{"formula": "magnesium cadmium telluride (MgCd4Te5)", "sg": "R3m, No. 160", "xc": "r²SCAN+SOC", "remark": "doubtful: it includes the strain energy of another functional's geometry", "formation energy [eV/atom]": -0.7}
{"formula": "ZrTa3Ir4Si4", "sg": "Pm", "case": "Mo substituting for Ta (next to 6 Ir, 5 Si and 4 Ta), 1 in 6", "xc": "rev-vdW-DF2", "remark": "doubtful: it includes the strain energy of another functional's geometry", "substitution energy [eV]": 0.8}
{"formula": "lutetium silver telluride (LuAgTe2)", "sg": "P-421m, No. 113", "case": "(1 0 0)-oriented surface, 3.4 Å thick", "xc": "DFT (r2SCAN)", "electron affinity [eV]": 4.1}
{"formula": "Ti2GaC MAX phase", "case": "iridium substituting for gallium, substitution level 1/8", "xc": "hybrid DFT (HSE06)", "density of states within about 0.4 eV of the Fermi level [states/eV per atom]": 0.375}
{"formula": "beta-Co", "case": "scandium at a substitutional site, substitution level 1/27", "xc": "DFT-LDA", "density of states within about 0.4 eV of the Fermi level [states/eV per atom]": 1.273, "spin polarisation near the Fermi level [%]": -45.95, "largest spin moment on one atom [μB]": 1.564}
{"formula": "ScMnFe4", "sg": "F-43m", "xc": "DFT (r2SCAN)", "formation energy [eV/atom]": 0.0}
{"formula": "Sc5In2AlN8", "sg": "C222", "case": "O substituting for N (next to 1 Al, 1 In and 4 Sc), 1 in 16", "xc": "hybrid DFT (HSE06)", "theoretical widest gap near the Fermi level [eV]": 1.867, "theoretical gap between filled and empty levels [eV]": 0.000}
{"formula": "Pt3AgCu2Al2 intermetallic", "sg": "Pmmm, No. 47", "case": "palladium substituting for copper, substitution level 1/8", "xc": "r²SCAN+SOC", "remark": "doubtful: it includes the strain energy of another functional's geometry", "substitution energy [eV]": -0.3}
{"formula": "Ti3Ru2 intermetallic", "sg": "P4/mmm, No. 123", "xc": "r²SCAN+D3(BJ)-ATM", "remark": "doubtful: it includes the strain energy of another functional's geometry", "formation energy [eV/atom]": -0.7}
{"formula": "ZrTi2Ru3", "sg": "P4/mmm", "xc": "DFT (PBEsol)", "lowest optical phonon at the zone centre (negative if imaginary) [cm⁻¹]": 100.5}
{"formula": "W2B3", "sg": "Imm2", "case": "(100) surface, 12.1 Å film", "xc": "DFT (PBEsol)", "theoretical band gap [eV]": 0.0}
{"formula": "barium silver antimonide (BaAg3Sb2)", "sg": "C2/m, No. 12", "case": "(1 1 0)-oriented surface, 13.2 Å thick", "xc": "DFT (PBEsol)", "work function [eV]": 3.5}
{"formula": "Rb5ClI4", "sg": "Immm, No. 71", "case": "(0 1 0)-oriented surface, 10.8 Å thick", "xc": "DFT (PBEsol)", "ionization potential [eV]": 5.5}
{"formula": "lanthanum cobalt palladium antimonide (LaCoPdSb2)", "sg": "Cmme, No. 67", "case": "manganese substituting for cobalt, substitution level 1/6", "xc": "DFT (r2SCAN)", "remark": "doubtful", "lattice constant a [Å]": 6.499, "lattice constant b [Å]": 6.516, "lattice constant c [Å]": 10.13, "mean distance from the doped site to its 5 nearest neighbours [Å]": 2.662, "change in volume per atom [%]": 1.908}
{"formula": "Fe5Pt2PdNi2", "sg": "Pmmm", "case": "(110) surface, 6.4 Å film", "xc": "DFT (r2SCAN)", "remark": "doubtful: it includes the strain energy of another functional's geometry", "surface energy [J/m2]": 2.0}
{"formula": "ZnGa8Al2", "sg": "P4/mmm", "xc": "mBEEF", "density of states within about 0.4 eV of the Fermi level [states/eV per atom]": 0.364}
{"formula": "lanthanum gallium aluminum silicide (La2GaAlSi4)", "sg": "Amm2, No. 38", "xc": "HSE12s", "volume [Å³/atom]": 20}
{"formula": "magnesium cadmium mercury telluride (Mg2CdHgTe4)", "sg": "Amm2, No. 38", "case": "neutral vacant magnesium site, simulation box of 32 atoms", "xc": "DFT-LDA", "remark": "doubtful: the moment doesn't fit the electron count, so bands are partly filled on this k-mesh", "net spin moment of the cell [μB]": 0.646, "largest spin moment on one atom [μB]": 0.081}
{"formula": "Fe3Pt4Ni2", "sg": "C2/m", "case": "(100) surface, 7.8 Å film", "xc": "hybrid DFT (HSE06)", "density of states within about 0.2 eV of the Fermi level [states/eV per atom]": 0.276, "largest spin moment on one atom [μB]": 3.540}
{"formula": "VPt3 intermetallic", "sg": "P63/mmc, No. 194", "case": "gold substituting for platinum, substitution level 1/18", "xc": "DFT (r2SCAN)", "lattice constant a [Å]": 5.516, "lattice constant c [Å]": 4.505, "mean distance from the doped site to its 12 nearest neighbours [Å]": 2.786, "change in volume per atom [%]": 0.726}
{"formula": "CaPtAl intermetallic", "case": "(10-10) film, with a thickness of about 12 Å, orientation given in the ordered crystal's own axes", "xc": "N12", "work function [eV]": 2.3}
{"formula": "cesium copper antimonide (Cs5CuSb2)", "sg": "R-3m, No. 166", "case": "(11-20)-oriented surface, 6.3 Å thick", "xc": "hybrid DFT (HSE06)", "mean distance to the nearest neighbour [Å]": 3.178, "distance between the film's outermost nuclei [Å]": 3.950, "shortest distance between two atoms [Å]": 2.510}
{"formula": "LaZrPd2 intermetallic", "case": "(110) film, with a thickness of about 7 Å, orientation given in the ordered crystal's own axes", "xc": "DFT (PBEsol)", "lattice constant a [Å]": 4.742, "lattice constant b [Å]": 7.392, "mean distance to the nearest neighbour [Å]": 2.813, "height between the outermost atoms [Å]": 5.308}
{"formula": "2H-NbS2", "sg": "P63/mmc, No. 194", "case": "arsenic substituting for sulfur, substitution level 1/16", "xc": "r²SCAN+D3(BJ)", "remark": "doubtful: the cells may differ in a second way, such as a distortion that only some of them made, so their differences needn't come from the stated change", "density of states within about 0.4 eV of the Fermi level [states/eV per atom]": 0.577}
{"formula": "RuRhAl2 intermetallic", "sg": "Fm-3m, No. 225", "case": "iridium substituting for rhodium, substitution level 1/8", "xc": "DFT (PBEsol)", "substitution energy [eV]": 0.2}
{"formula": "strontium chromium manganese fluoride (SrCrMn2F8)", "sg": "Cmmm, No. 65", "case": "(0 1 0)-oriented surface, 11.1 Å thick", "xc": "DFT (r2SCAN)", "remark": "not the ground state", "largest spin moment on one atom [μB]": 4.428}
{"formula": "Pd3NiZn2", "sg": "Cmmm", "xc": "PBEsol+DMFT", "largest lasting moment of a d shell in the paramagnet [μB]": 0.670, "largest instantaneous moment of a d shell [μB]": 1.007, "mass enhancement of the quasiparticles": 3.653}
{"formula": "hexagonal-diamond Ge", "sg": "P63/mmc, No. 194", "xc": "TASK", "electron effective mass [m_e]": 0.12, "experiment": "Ge (Fd-3m): electron mass = 0.12 mₑ (a conductivity mass)"}
{"formula": "RbHS", "sg": "P21/m, No. 11", "case": "neutral vacant hydrogen site, simulation box of 36 atoms", "xc": "DFT (PBEsol)", "theoretical widest gap near the Fermi level [eV]": 2.820, "theoretical gap between filled and empty levels [eV]": 0.152}
{"formula": "mercury zinc sulfide (HgZnS2)", "sg": "Pmc21, No. 26", "case": "(0 1 0)-oriented surface, 6.9 Å thick", "xc": "TASK", "electron affinity [eV]": 3.7}
{"formula": "Pd6NiIn5", "sg": "Immm", "xc": "BEEF-vdW", "density of states within about 0.4 eV of the Fermi level [states/eV per atom]": 0.519}
{"formula": "Cr3Si4", "sg": "I4/mmm", "xc": "DFT (PBEsol)", "bulk modulus [GPa]": 218}